Calculated properties

1. Fe-Au compound Fe3Au5 (P2/m): GGA-PBEsol (remark: not the ground state) ρ_calc 15.58 g/cc, mean nearest-neighbour distance 2.665 Å, a 5.400 Å, b lattice parameter 4.307 Å, c 10.89 Å, β angle of the conventional unit cell 104.1 °
2. Ge2H12B2N2 (P21/c): LDA (remark: doubtful) harmonic mean of the directional hole effective masses 2.507 m_0
3. tetrataenite (NiFe), +0.75% axial strain in the [110] direction: LDA (VWN) magnetic moment per atom 1.55 μB/atom; vs experiment: unstrained NiFe (alloy, Fm-3m): saturation moment per atom = 1.64 μB (magnetic induction)
4. NbW2S3Te3 (Cm), biaxial ε_∥ = +1.2%, (100) plane: r²SCAN+D3(BJ) density of states N(E) averaged over approximately E_F ± 0.2 eV 0.355 states/eV per atom, strain energy 1.832 meV per atom, ⟨σ_∥⟩ (tension positive) 1.090 GPa